compound  space group  system  experimental value  functional  result
Ga2 Mg1 O4  #63  -  -  r²SCANh  calculated minimum direct band gap 4.731 eV
O2 S2 Sb4 Se1 Te1  #8  uniaxially strained by +2% along [010], zero transverse strain  -  DD-RSH-CAM  calculated minimum direct band gap 1.458 eV
Al3 B1 N4  #160  -  -  HSE06 hybrid DFT  calculated minimum direct band gap 5.092 eV
Br2 Cl1 Si1  #12  P = 2 GPa  -  evGW@r²SCAN  calculated minimum direct band gap 7.328 eV
α-Ga2O3  R-3c  -  smallest direct gap = 5.3 eV (α (corundum))  HSE06 hybrid DFT  calculated minimum direct band gap 4.874 eV
Au1 Ca1 O2  #12  -  -  HSE06 hybrid DFT  calculated minimum direct band gap 2.395 eV
fluorite CeO₂  -  +0.8% strain applied along the [110] axis  unstrained CeO2 (fluorite, Fm-3m): smallest direct gap = 3.37 eV (powder, diffuse reflectance)  r2SCAN meta-GGA  calculated minimum direct band gap 2.240 eV
I3 Sc1  #148  biaxially strained by +3% in the (0001) plane, cell otherwise fixed  -  DD-RSH-CAM  calculated minimum direct band gap 4.330 eV
rhombohedral GeTe  -  +2% strain applied along the [112̄0] axis  -  WC  calculated minimum direct band gap 0.517 eV
Ca2 Mg1 Se3  #164  lattice parameters set to Ca₂MgS₃ values  -  DFT (PBEsol)  calculated minimum direct band gap 2.767 eV
InGa2AlSb4  Amm2  -1% biaxial strain in the (100) plane  -  B3LYP  calculated minimum direct band gap 1.101 eV
Mg2Cd2STe3  Cm  -3.6% biaxial strain in the (001) plane  -  DD-r²SCANH  calculated minimum direct band gap 2.486 eV
Ir1 Sn1 Te1  #14  lattice parameters set to IrSnSe values  -  HSE06 hybrid DFT  calculated minimum direct band gap 1.186 eV
As1 Ca1 Cd1 Sb1 Sr1  #36  -1% strain applied along the [100] axis  -  M11  calculated minimum direct band gap 5.449 eV
Bi1 Sb3 Se6  #8  -  -  B1WC  calculated minimum direct band gap 0.490 eV
Cs3RbAu2As2  Pm  on the lattice of Cs3RbAu2Sb2  -  DFT (PBEsol)  calculated minimum direct band gap 0.627 eV
Ag3 P1 S4  #31  biaxially strained by +1% in the (100) plane, cell otherwise fixed  unstrained Ag3 P1 S4 (Pmn21): band gap = 2.43 eV (powder, diffuse reflectance)  GW (G₀W₀@r²SCAN)  calculated minimum direct band gap 2.063 eV
LiBO2  C2/c  -  LiBO2 (P21/c): optical gap = 7.56 eV (vacuum-UV transmission cutoff)  DFT-LDA  calculated minimum direct band gap 5.788 eV
Cd4 S1 Se3  #6  +0.8% isotropic strain within the (001) plane  -  r²SCANh  calculated minimum direct band gap 1.656 eV
Mg3 N2  #194  biaxially strained by -2.25% in the (0001) plane, cell otherwise fixed  unstrained Mg3 N2 (anti-bixbyite, Ia-3): band gap = 2.8 eV  HSE06 hybrid DFT  calculated minimum direct band gap 2.717 eV; E_strained − E_unstrained 13.43 meV/atom; average in-plane stress (tensile positive) -8.103 GPa
Cd1 O5 Zn4  #160  +3% isotropic strain within the (0001) plane  -  DD-r²SCANH  calculated minimum direct band gap 2.253 eV
Ga2 Hf2 O7  #12  -  -  HSE06 hybrid DFT  calculated minimum direct band gap 4.555 eV; harmonic average of the effective mass of holes over crystal directions 1.697 m_e
Ga5 P2 Sb3  #44  -  GaP0.40Sb0.60 (alloy, zinc blende, F-43m): band gap = 1.04 eV (film, 300 K, spectroscopic ellipsometry)  HISS+SOC  calculated minimum direct band gap 1.032 eV
M-type LuTaO₄  -  biaxially strained by -2.4% in the (001) plane, cell otherwise fixed  -  r²SCAN50+SOC  calculated minimum direct band gap 9.204 eV
In4AlAsSb4  R3m  -  -  HISS  calculated minimum direct band gap 0.403 eV; harmonic average of the effective mass of holes over crystal directions 0.105 m_e
Ba1 O8 P2 Ti1  #164  -  -  HSE12  calculated minimum direct band gap 4.718 eV
Hf1 O8 Ti1 Zr2  #111  biaxially strained by +1% in the (100) plane, cell otherwise fixed  -  evGW@r²SCAN  calculated minimum direct band gap 6.124 eV
Cu3 Li1 Te4 Ti1  #215  +4.5% isotropic strain within the (111) plane  -  HSE06 hybrid DFT  calculated minimum direct band gap 2.089 eV; E_strained − E_unstrained 17.93 meV/atom; average in-plane stress (tensile positive) 2.432 GPa
Al2 Ba1 Bi2 O7  #155  +0.75% isotropic strain within the (0001) plane  -  r2SCAN meta-GGA  calculated minimum direct band gap 3.913 eV
half-Heusler ZrPtSn  -  +3% strain applied along the [001] axis  -  r2SCAN meta-GGA  calculated minimum direct band gap 1.779 eV
In4Al2As3P3  P3m1  -  -  rSCAN  calculated minimum direct band gap 1.031 eV
ScGaAlN3  I4mm  +1.6% uniaxial strain along [001]  -  DFT-LDA  calculated minimum direct band gap 0.731 eV